Simulation summary

When C2H9N5S7 (P-1, no. 2) is calculated with LDA, the calculated minimum vertical band gap is 0.724 eV.

When cubic BaFeO3 (Pm-3m) (-1.2% uniaxial strain along [001]) is calculated with r2SCAN, the average DOS within approximately ±0.2 eV of the Fermi level is 0.132 states/eV per atom, the spin polarization near EF is 67.99 %, the highest spin moment of any atom is 3.449 Bohr magnetons, the total energy per atom referenced to zero strain is 0.922 meV atom⁻¹ and the uniaxial normal stress (compression negative) is -2.103 GPa.

We ran B3LYP on CuBC4N4 (P-43m, no. 215) (+2% biaxial strain in (110), no Poisson relaxation) (remark: doubtful: the step to a band edge, which was taken from another method's bands, may not hold here) and found that its calculated minimum vertical band gap is 5.213 eV.

We ran HSE06 on La2Rh4PtBi3 (P-4m2, no. 115) and found that its formation enthalpy is -0.73 eV atom⁻¹.

As measured, unstrained SnO2 (rutile, P42/mnm) has a band gap of 3.7 eV. We ran GW (G₀W₀@r²SCAN) on SnO2 (C2/m) (on the lattice of PbO2) and found that its calculated band gap is 1.51 eV.

In the lab, Mn3Ge (P63/mmc) shows a = 5.347 Å (D0_19, composition Mn3.4Ge). We ran PBEsol on Mn3Ge (P63/mmc) and found that its a-axis lattice constant is 5.086 angstrom, its unit-cell edge length c is 4.106 angstrom, its calculated density is 8.573 g/cm^3, its ⟨dNN⟩ is 2.480 angstrom, its min. Mn–1NN distance is 2.458 angstrom and its distance from manganese to the furthest atom in its first coordination sphere is 2.627 angstrom.

When RuCoNiSi6 (Imm2, no. 44) (pressurized to 9 GPa) is calculated with r2SCAN, the average DOS within approximately ±0.2 eV of the Fermi level is 0.293 states/eV per atom.

We ran HSE06 on B5PAs3Sb (R3m, no. 160) (+3% biaxial strain in (10-10), no Poisson relaxation) and found that its ⟨dNN⟩ is 2.081 angstrom, its min. As–1NN distance is 2.091 angstrom and its distance from arsenic to the furthest atom in its first coordination sphere is 2.134 angstrom.

When Cd3Pb4S3Se4 (R3m, no. 160) is calculated with HSE06, the calculated minimum vertical band gap is 1.171 eV.

When Co2Pd2Pt3 (Imm2, no. 44) is calculated with EAM (force field), the softest optical mode frequency at q = 0 (negative if unstable) is 48.92 cm⁻¹.

When Sc2HfNiCu2Al3 (Amm2) is calculated with PBEsol, the V/N is 15.9 Å^3/atom.

In experiments on Sn (I4/mmm), the volume is 29.51 Å³/atom (diffraction). When body-centered tetragonal Sn (I4/mmm, no. 139) is calculated with SevenNet-l3i5 (machine-learned potential), the V/N is 28.1 Å^3/atom.

We ran vdW-DF-cx on epsilon-Ti2N (-3% axial strain in the [001] direction) and found that its calculated band gap is 0.00 eV.

When Ag2Cu5 (I4/mmm) (started as Immm) is calculated with EAM (force field), the energy difference ΔE with respect to the I4/mmm phase is 0.00 meV atom⁻¹.

When Cd5SSeTe3 (Cm) (+4.5% biaxial strain in the (001) plane) is calculated with GLLB-SC, the calculated minimum vertical band gap is 1.070 eV.

As measured, unstrained GeO2 (P42/mnm) has a volume of 9.23 Å³/atom (diffraction). When α-cristobalite GeO2 (P41212, no. 92) (-0.8% axial strain in the [110] direction) is calculated with PBEsol, the V/N is 14.8 Å^3/atom.

We ran GFN1-xTB (tight binding) on Ga3BP4 (Amm2, no. 38) and found that its Debye temperature ΘD from the average sound velocity is 414.6 K.

When NbNi (Pmma, no. 51) (+2.4% axial strain in the [001] direction) is calculated with r2SCAN, the distance from nickel to the furthest atom in its first coordination sphere is 2.923 angstrom and the average transverse strain is -0.770 %.

We ran PBEsol on SnSiGeO6 (P1, no. 1) ((010) in-plane biaxial strain of +1.6%) and found that its V/N is 14.6 Å^3/atom.

We ran PBEsol on Mn4Co3Pt (P4/mmm, no. 123) and found that its calculated density is 10.27 g/cm^3, its ⟨dNN⟩ is 2.473 angstrom, its a-axis lattice constant is 2.866 angstrom, its unit-cell edge length c is 11.65 angstrom and its mean Pt-site bond distance (CN = 8) is 2.631 angstrom.

When Tm2O2Se (P-3m1, no. 164) is calculated with PBEsol, the formation enthalpy is -2.80 eV atom⁻¹.

We ran HLE17 on SrNiSO6 (P312, no. 149) and found that its calculated band gap is 1.44 eV.

When Na9PTe3 (Pm-3m, no. 221) is calculated with WC (remark: doubtful: it includes the strain energy of another functional's geometry), the formation enthalpy is -0.72 eV atom⁻¹.

We ran PET-OMAD-S (machine-learned potential) on SrZn3Ga (I4mm, no. 107) ((110) in-plane biaxial strain of -0.75%) and found that its V/N is 19.4 Å^3/atom.

When Cs2CuBrCl6 (I4/mmm, no. 139) (+3% shear, axes [001] and [100]) is calculated with r2SCAN, the average electron effective mass is 0.41 m₀.

We ran PBEsol+D3(BJ) on NOCl (Pnma, no. 62) and found that its calculated band gap is 1.57 eV.

In the lab, VPt3 (phase not stated) shows an ordered moment of 1 μB (for V, 1.7 K, atomically ordered). When VPt3 (Pm-3m, no. 221) is calculated with r2SCAN, the second-order elastic constant C12 is 192.8 GPa, the second-order elastic constant C44 is 142.3 GPa, the highest spin moment of any atom is 1.736 Bohr magnetons, the Poisson's ratio (Hill) is 0.298, the polycrystalline longitudinal elastic wave velocity vl is 4.777 km s⁻¹ and the speed of sound (shear waves, polycrystal) is 2.561 km s⁻¹.

We ran LDA on ZrRhPdPt (Pmmm, no. 47) and found that its formation enthalpy is -0.91 eV atom⁻¹.

We ran r2SCAN on InAlWO6 (P-31c) (-2.4% biaxial strain in the (11-20) plane) (remark: doubtful) and found that its directional harmonic mean hole mass ⟨1/mh*⟩⁻¹ is 1.631 m₀.

When BaOsF6 (R-3m) is calculated with r2SCAN, the highest spin moment of any atom is 1.210 Bohr magnetons.

When Sn3Ge4S3Se4 (R3m, no. 160) is calculated with vdW-DF-cx (remark: doubtful: it includes the strain energy of another functional's geometry), the formation enthalpy is -0.43 eV atom⁻¹.

We ran HSE06 on Y2BiO2 (I4/mmm, no. 139) (+1.2% axial strain in the [100] direction) and found that its average DOS within approximately ±0.2 eV of the Fermi level is 0.104 states/eV per atom.